Calculated properties

We ran DFT-PBEsol on Mn5InAl4 in P4/mmm and found that its formation energy per atom is -0.1 eV per atom.

We ran WC on AlYAu2 in Fm-3m and found that its calculated VBM–CBM gap is 0.0 eV.

Measurements on Co2B (I4/mcm) find a band gap of 0 eV (a metal, no gap). We ran HSE12s on Co2B in I4/mcm (remark: doubtful: it relaxed to a cell whose proportions differ from the given one's by over 8%) and found that its calculated VBM–CBM gap is 0.0 eV.

When ordered ZrAuAl0.25Ga0.75 in P-43m (+3% strain along the [001] axis, no transverse cell relaxation) is calculated with hybrid DFT (HSE06), the photon energy at which the absorption coefficient reaches 10 μm⁻¹ is 1.294 eV, the optical reflectivity at a wavelength of 589 nm is 47.49 %, the refractive index at a wavelength of 589 nm is 5.023, the absorption index k at 589 nm is 1.411, the refractive index at a wavelength of 193 nm is 1.369 and the absorption index k at 193 nm is 2.040.

We ran DFT (r2SCAN) on YInAl2O6 in Cm and found that its mean distance between the yttrium site and the 4 closest atoms is 2.173 Å.

When LaPdSi2 in Cmcm (+2.25% biaxial strain parallel to (001)) is calculated with CHGNet 0.3.0 (machine-learned potential), the energy relative to the unstrained structure is 5.772 meV/atom and the ⟨σ∥⟩ (tension positive) is 2.101 GPa.

We ran DFT-PBEsol on YPd2Pb2 in I4/mmm (remark: without LO-TO splitting) and found that its maximum zone-center phonon frequency (no LO-TO splitting) is 177 1/cm.

We ran DFT-PBEsol on TiTa2Mo in Fm-3m and found that its lowest optical phonon frequency at Γ (imaginary shown as negative) is 116.7 1/cm.

We ran SOGGA11 on CaMn2P2 in I4/mmm (spin-restricted) and found that its DOS near EF (about ±0.4 eV) is 1.017 states/eV per atom.

When BaBi2Al2O7 in R32 is calculated with PBEsol+D3(BJ) (remark: doubtful), the directional harmonic mean hole mass ⟨1/mh*⟩⁻¹ is 4.924 m₀.

When Zr3Co2Cu in Cmmm is calculated with DFT-PBEsol, the DOS near EF (about ±0.2 eV) is 0.968 states/eV per atom.

We ran r²SCAN+rVV10 on Zr4As3O in Cmmm and found that its DOS near EF (about ±0.2 eV) is 0.468 states/eV per atom.

We ran r²SCAN+SOC on Sr3Au2Fe2O5Se2 in I4/mmm and found that its magnetization M is 0.6 Bohr magnetons per atom.

We ran hybrid DFT (HSE06) on Ti4GaC2S in P-6m2 and found that its formation energy per atom is -1.2 eV per atom.

We ran BLYP on CoPd5 in P-62m (spins parallel) and found that its DOS near EF (about ±0.4 eV) is 1.516 states/eV per atom, its spin polarisation near the Fermi level is -56.57 % and its maximum site-projected spin moment is 2.238 μB.

When NdPd2Sn2 in I4/mmm (-3% strain along the [100] axis, no transverse cell relaxation) is calculated with hybrid DFT (HSE06), the magnetization M is 0.6 Bohr magnetons per atom.

Experimentally, LiReO4 (P-1) has a volume of 14.47 Å³/atom (diffraction). We ran PBE0 on LiReO4 in I41cd and found that its volume is 15 Å³/atom.

When ordered Hf0.75Zr0.25S0.5Se1.5 in P3m1 is calculated with r²SCAN+D3(BJ), the volume is 24 Å³/atom.

We ran DFT-PBEsol on K5H4Cl in R-3m and found that its median energy of optical transitions is 6.986 eV.

We ran WC on RuCu3Al in I4mm (remark: doubtful: it includes the strain energy of another functional's geometry) and found that its formation energy per atom is 0.0 eV per atom.

We ran rigid-ion Morse (force field) on AlFeO3 in R-3c and found that its K0 is 204 GPa.

When Ag2NiAu in P4/mmm (at 3 GPa) is calculated with DFT (r2SCAN), the volume is 15 Å³/atom.

We ran DFT-PBEsol on Mg2ZnO3 in I4/mmm (-0.5% biaxial strain parallel to (100)) and found that its energy relative to the unstrained structure is 0.627 meV/atom and its ⟨σ∥⟩ (tension positive) is -1.832 GPa.

When HfZrSn2S8 in P2/m is calculated with SCAN+rVV10, the volume is 23 Å³/atom.

As measured, unstrained FePt3 (Pm-3m) has a volume of 14.42 Å³/atom (diffraction). When L12 FePt3 in Pm-3m (+0.8% biaxial strain parallel to (001)) is calculated with SCAN+rVV10 (remark: not the ground state), the volume is 14 Å³/atom.

We ran DFT-PBEsol on Ag2TiF6 in P-31m and found that its lattice constant a is 5.433 Å, its c-axis lattice parameter is 5.018 Å, its calculated density is 4.888 g/cm³ and its mean nearest-neighbour distance is 2.003 Å.

We ran PBEsol+U on Ni2GeO4 in Fd-3m (+3% strain along the [110] axis, no transverse cell relaxation) and found that its magnetization M is 0.6 Bohr magnetons per atom.

We ran DFT (r2SCAN) on La4AgSe7 in C2/m and found that its volume is 29 Å³/atom.

When Sc2O2Se in P-3m1 is calculated with DFT-PBEsol, the K0 is 137 GPa.

When InCuO in P21/m is calculated with SevenNet-0 (machine-learned potential) (remark: doubtful: it relaxed to a cell whose proportions differ from the given one's by over 8%), the K0 is 44 GPa.

We ran HISS on Ba3Au2P4 in C2/m and found that its calculated VBM–CBM gap is 0.0 eV.

We ran MACE-MPA-0+D3(BJ) (machine-learned potential) on HfSn2S4Se2 in P-3m1 and found that its K0 is 39 GPa.